PBE predicts that O4TaY (I-4m2, no. 119) has an atomic volume of 15.0 A^3/atom. When O4TaY (P2/c) is measured, the volume is 12.21 Å³/atom (diffraction).
PET-OMAD-S (machine-learned potential) gives HgMg2PbSe4 (P3m1, no. 156) (2 + 2 superlattice) an atomic volume of 29.6 A^3/atom.
PET-MAD-S 1.6 (machine-learned potential) gives dhcp Al an atomic volume of 16.0 A^3/atom. As measured, Al (Fm-3m) has a volume of 16.41 Å³/atom (diffraction).
PBE gives AlInGa2SbAs3 (R3m) (2 + 2 superlattice) an atomic volume of 26.8 A^3/atom.
LDA predicts that InNi2Sb (Pmn21, no. 31) (remark: doubtful: it relaxed to a cell whose proportions differ from the given one's by over 8%) has an atomic volume of 15.7 A^3/atom.
SevenNet-l3i5 (machine-learned potential) gives MnNi (P-6m2, no. 187) an atomic volume of 10.8 A^3/atom. When MnNi (P4/mmm) is measured, the volume is 11.89 Å³/atom (diffraction).
PBEsol predicts that MnP-type PdSi has an atomic volume of 14.5 A^3/atom. As measured, PdSi (Pnma) has a volume of 14.65 Å³/atom (diffraction).
PET-OMat-S (machine-learned potential) predicts that Al3As2Ga3Sb4 (Pc, no. 7) (2 + 2 superlattice) has an atomic volume of 28.0 A^3/atom.
PET-OMat-S (machine-learned potential) gives Li2O2Zn (P-3m1, no. 164) an atomic volume of 9.0 A^3/atom.
PBEsol predicts that GaSnTi4 (P-3m1, no. 164) (2 + 2 superlattice) has an atomic volume of 16.7 A^3/atom.
PET-OMat-S (machine-learned potential) predicts that Ge2Y (P6/mmm, no. 191) has an atomic volume of 21.9 A^3/atom.
PET-OMat-S (machine-learned potential) predicts that CNTa2 (P-62m, no. 189) (1 + 1 superlattice) has an atomic volume of 11.9 A^3/atom.
MACE-MPA-0 (machine-learned potential) gives HfZr3C2N2 (Pmm2) (2 + 2 superlattice) an atomic volume of 12.5 A^3/atom.
PBEsol gives MnNi3Al4 (P4/mmm) an atomic volume of 11.9 A^3/atom.
PBEsol predicts that Si2TaZr (Pmn21, no. 31) has an atomic volume of 16.1 A^3/atom.
PET-OMat-S (machine-learned potential) predicts that CoCu2NiTi4 (P4mm, no. 99) (1 + 1 superlattice) has an atomic volume of 13.9 A^3/atom.
PBEsol gives ordered ZnSe0.5S0.5 (P3m1, no. 156) (2 + 2 superlattice) an atomic volume of 20.8 A^3/atom.
r2SCAN+D3(BJ) gives B2 ClK (Pm-3m, no. 221) an atomic volume of 26.0 A^3/atom. In experiments on ClK (Fm-3m), the volume is 30.94 Å³/atom (diffraction).
MACE-MPA-0 (machine-learned potential) predicts that Mo (Im-3m) has an atomic volume of 15.6 A^3/atom. Experiment gives Mo (Im-3m) a volume of 15.58 Å³/atom (diffraction).
LDA gives LiSc (P4/mmm, no. 123) (3 + 3 superlattice) an atomic volume of 20.2 A^3/atom.
GFN1-xTB (tight binding) predicts that Al3P2As (Cm) has an atomic volume of 21.4 A^3/atom.
PET-OMat-S+D3(BJ) (machine-learned potential) predicts that BeBrCl (Pban) (2 + 2 superlattice) has an atomic volume of 24.4 A^3/atom.
PBE gives CsKNa2Au4 (Pmmm) (3 + 3 superlattice) an atomic volume of 28.9 A^3/atom.
LDA gives F4RbY (R-3m, no. 166) an atomic volume of 15.8 A^3/atom.
PBEsol predicts that ScAlB2N4 (P3m1) (3 + 3 superlattice) has an atomic volume of 9.0 A^3/atom.
PBE predicts that AlNbRu2 (P4/mmm, no. 123) has an atomic volume of 14.8 A^3/atom. In the lab, AlNbRu2 (Fm-3m) shows a volume of 14.43 Å³/atom (diffraction).
LAK predicts that GaAlSb2 (P-4m2) has an atomic volume of 30.7 A^3/atom.
LDA predicts that CdHgZn2S2Se2 (P3m1) (1 + 1 superlattice) has an atomic volume of 23.1 A^3/atom.
PBE predicts that Hf2NbO8W (P1, no. 1) (1 + 1 superlattice) has an atomic volume of 11.2 A^3/atom.
LDA predicts that PbSSeSn (Pmn21, no. 31) (4 + 4 superlattice) has an atomic volume of 25.2 A^3/atom.
PET-MAD-S 1.6 (machine-learned potential) gives MoN2Zr (P-6m2, no. 187) an atomic volume of 11.1 A^3/atom.
r²SCAN predicts that NaAgCl2 (P4/mmm) (3 + 3 superlattice) has an atomic volume of 21.5 A^3/atom.